DFT results

According to DFT (PBEsol), BaBe13 (Fm-3c) has a magnetization M of 0.00 μB per atom. At the DFT (r2SCAN) level, the (10-13) surface plane of B4GdZr (P6/mmm) shows a surface energy γ of 2.50 J m⁻². According to DFT (r2SCAN), HgBeTe2 (I-42d) has a r2SCAN Boltzmann-transport lattice thermal conductivity κl along the best-conducting direction at 300 K of 1.75 W/m-K. At the hybrid DFT (HSE06) level, ordered MgSe0.2S0.8 (C2/m) (temperature: 300, grain: 20) shows a component of the lattice thermal conductivity tensor along c at 300 K (DFT-HSE06, BTE) of 4.84 W/m-K. According to hybrid DFT (HSE06), Ag2HgGeS4 (I-42m) has a computed band gap Eg of 1.26 eV. At the DFT (r2SCAN) level, C2GeO6 (Pa-3) shows a computed band gap Eg of 5.76 eV. At the r²SCAN+rVV10 level, BiMgZr (P4/nmm) shows an average volume per atom of 24.1 Å3/atom. At the r²SCAN+U+rVV10 level, NiSO4 (Cmcm) (remark: without scattering by spins) shows a κL along a at 300 K (BTE, r2SCAN+U) of 15.45 W/m-K, a r2SCAN+U phonon thermal conductivity in the b direction at 300 K from the Boltzmann transport equation of 10.81 W/m-K, a phonon thermal conductivity in the c direction at 300 K from the BTE with r2SCAN+U force constants of 11.01 W/m-K, a r2SCAN+U BTE mean phonon thermal conductivity at 300 K neglecting phonon-isotope scattering of 12.64 W/m-K and a lattice thermal conductivity along the most conductive direction at 300 K (BTE, r2SCAN+U) of 15.45 W/m-K. At the r²SCAN+rVV10 level, rhombohedral K2O3Sn2 shows an average volume per atom of 20.7 Å3/atom. In experiments on K2O3Sn2 (R-3m), the volume is 21.28 Å³/atom (diffraction). At the DFT (r2SCAN) level, RhSbTb (Pnma) shows a density ρ of 9.99 g/cm3, a formation energy with respect to competing phases of -54 meV per atom and a density of states at the Fermi level of 0.47 per eV per atom. According to hybrid DFT (HSE06), Li2GeO3 (Cmc21) has a computed band gap Eg of 5.67 eV. When it is measured, the optical gap is 6.0 eV. At the r²SCAN+rVV10 level, CoTe2Tl (P-3m1) shows an incompressibility of 55 GPa.